{"formula": "wurtzite gallium antimonide", "case": "started as wurtzite", "xc": "DFT-r2SCAN", "cell volume per atom [Å3/atom]": 29}
{"formula": "HfSi₂O₆", "sg": "C222", "xc": "HSE06@PBE", "calculated bandgap [eV]": 6.7}
{"formula": "In₃B₂PSb₄", "sg": "R3m", "xc": "MACE-MPA-0 (machine-learned potential)", "remark": "without LO-TO splitting", "highest optical phonon frequency at Γ [cm⁻¹]": 523}
{"formula": "Li4Mg", "sg": "C2/m", "case": "+1.5% biaxial strain in the (001) plane", "xc": "rev-vdW-DF2", "density of states within about 0.2 eV of the Fermi energy [states/eV per atom]": 0.484, "E_strained − E_unstrained [meV/atom]": 0.974, "mean in-plane normal stress in the tension-positive convention [GPa]": 0.536}
{"formula": "AlIn₂N₃", "sg": "C2/m", "xc": "DFT-r2SCAN", "calculated direct gap Eg,dir [eV]": 1.738}
{"formula": "ScSbSeTe₂", "sg": "P2₁/m", "case": "-4.5% biaxial strain in the (001) plane", "xc": "PBE+D3(BJ)", "remark": "doubtful", "average electron effective mass [m0]": 0.99}
{"formula": "NbSe₂Br₂", "sg": "C2/m", "case": "+2.4% biaxial strain in the (001) plane", "xc": "r2SCAN+D3(BJ)-ATM", "remark": "doubtful", "average electron effective mass [m0]": 0.58}
{"formula": "sodium iron arsenide", "sg": "P4/nmm", "case": "+2.4% biaxial strain in the (001) plane", "xc": "DFT-PBEsol", "length of lattice vector a [Å]": 3.960, "unit-cell parameter c [Å]": 6.675, "D_calc [g/cm³]": 4.877, "mean nearest-neighbour (NN) spacing [Å]": 2.552, "shortest Fe–neighbor distance in the first coordination shell [Å]": 2.325, "distance from iron to the furthest atom in its first coordination sphere [Å]": 2.325, "expt.": "unstrained NaFeAs (tetragonal, P4/nmm): a = 3.949, c = 7.04 Å (powder, diffraction)"}
{"formula": "Sn₂PbBaO₆", "sg": "Pmm2", "xc": "MACE-MPA-0+D3(BJ) (machine-learned potential)", "remark": "without LO-TO splitting", "highest optical phonon frequency at Γ [cm⁻¹]": 655}
{"formula": "Al₃B₄N₆P", "sg": "Imm2", "xc": "DFT-PBE", "calculated bandgap [eV]": 0.0}
{"formula": "ordered Cs₀.₅Li₀.₅PbCl₃", "sg": "P4/mmm", "case": "at 3 GPa", "xc": "SevenNet-0 (machine-learned potential)", "cell volume per atom [Å3/atom]": 32}
{"formula": "SnMoS4", "sg": "P-6m2", "case": "-0.75% biaxial strain in the (0001) plane", "xc": "PBEsol0", "calculated direct gap Eg,dir [eV]": 2.486}